Computed values

formula & symmetry & case & method & remark & result & lab value \\
\hline
Al$_4$AgIrSc$_2$ & Amm2 & -0.5% isotropic strain within the (010) plane & DFT-LDA & - & computed band gap 0.00 eV & - \\
trigonal Ba$_{3}$As$_{2}$S$_{8}$ & #164 & +1.5% biaxial strain parallel to (0001) & DFT (r2SCAN) & - & mean electron mass 0.43 m_e & - \\
triclinic C$_{8}$H$_{12}$O$_{4}$ & #2 & at a pressure of 2 GPa & HSE06+D3(BJ) & - & volume 7.3 Å³/atom & C8H12O4 (P-1) at ambient pressure: volume = 8.83 Å³/atom (296 K, diffraction) \\
triclinic C$_{18}$H$_{8}$B$_{2}$N$_{4}$O$_{4}$ & #2 & at a pressure of 3 GPa & HSE06+D3(BJ) & doubtful & hole mass (harmonic mean over directions) 0.891 m_e & - \\
Ti4Te5S3 & Cm & - & TM & doubtful: it includes the strain energy of another functional's geometry & energy of formation -1.00 eV/atom & - \\
orthorhombic MgLi$_{2}$SiS$_{2}$Se$_{2}$ & #42 & - & PET-MAD-S 1.6 (machine-learned potential) & - & volume 21.6 Å³/atom & - \\
rhombohedral CoCrH$_{6}$ & #148 & - & hybrid DFT (HSE06) & - & onset of strong absorption (10 per μm) 1.664 eV; reflectance at 589 nm 36.38 %; refractive index at 589 nm 3.754; extinction coefficient at 589 nm 1.001; refractive index at 193 nm 1.946; extinction coefficient at 193 nm 1.467 & - \\
tetragonal ordered MnS$_{0.5}$Te$_{0.5}$ & #122 & - & DFT (r2SCAN) & not the ground state & shear modulus (Hill average) 14.90 GPa; Young's modulus (Hill average) 40.88 GPa; elastic constant C11 64.22 GPa; elastic constant C12 46.97 GPa; elastic constant C13 47.44 GPa; elastic constant C33 65.41 GPa & - \\
4H-tin(IV) sulfide & - & at a pressure of 2 GPa & TASK & - & onset of strong absorption (10 per μm) 3.058 eV; reflectance at 589 nm 22.03 %; refractive index at 589 nm 2.769; extinction coefficient at 589 nm 0.000; refractive index at 193 nm 3.198; extinction coefficient at 193 nm 1.463 & SnS2 (CdI2 type, P-3m1) at ambient pressure: refractive index = 2.72 (single crystal, at 2100 nm, in the basal plane, 300 K, reflectivity) \\
monoclinic WPt$_{2}$Se$_{3}$Te$_{3}$ & #8 & at a pressure of 4 GPa & r2SCAN+SOC & - & density of states within about 0.2 eV of the Fermi level 0.597 states/eV per atom & - \\
La2CI2 & P-3m1 & - & r2SCAN+D3(BJ) & - & computed band gap 0.53 eV & - \\
hexagonal CaNi$_{5}$ & #191 & - & DFT (r2SCAN) & - & net moment 0.42 μB/atom & - \\